First-principles data

(0001) SnTiBO$_3$N surface in No. 143 | DFT-r2SCAN | surface energy γ 0.02 J m-2
Ce$_3$P$_4$O$_{16}$ in No. 154, non-spin-polarized | r²SCAN+U | E$_f$ -2.98 eV atom⁻¹
BaHf12Se8 in P4/mmm | DFT-r2SCAN | bulk modulus K 54 GPa
LiAlAs in P-3m1 | DFT-r2SCAN | hydrogenic donor ionization energy E$_D$ 34.8 meV | hydrogenic donor radius 16.5 Å | ε$_{static}$ (point-charge screening) 12.4
Ruddlesden-Popper PbBa$_2$O$_4$ | DFT-HSE06 | calculated band gap 2.45 eV; vs experiment: optical gap = 1.45 eV (from a Tauc plot, at an unstated temperature, by diffuse reflectance, on a powder)
CuSe in No. 186 | r²SCAN+rVV10 | volume per atom 19.8 Å3/atom; vs experiment: CuSe (P63/mmc): volume = 19.31 Å³/atom (diffraction)
Ti8GeSi7 in Pm | DFT-r2SCAN | crystallographic density D$_x$ 4.55 g cm⁻³ | decomposition energy (negative if stable) 8 meV atom⁻¹ | E$_{coh}$ 5.40 eV atom⁻¹ | electronic density of states at the Fermi level N(E$_F$) 0.24 per eV per atom
(10-10) PdBa surface in No. 194 | DFT-PBEsol | electron work function 1.86 eV
KSr5Mn6O18 in P63/mcm | r²SCAN+U | volume per atom 11.8 Å3/atom
MoSi$_2$O$_7$ in No. 8 | r²SCAN+U | bulk modulus K 22 GPa
CaAs$_2$O$_6$ in No. 193 | DFT-r2SCAN | volume per atom 11.6 Å3/atom
Pt$_3$Ac in No. 221 | DFT-r2SCAN | bulk modulus K 140 GPa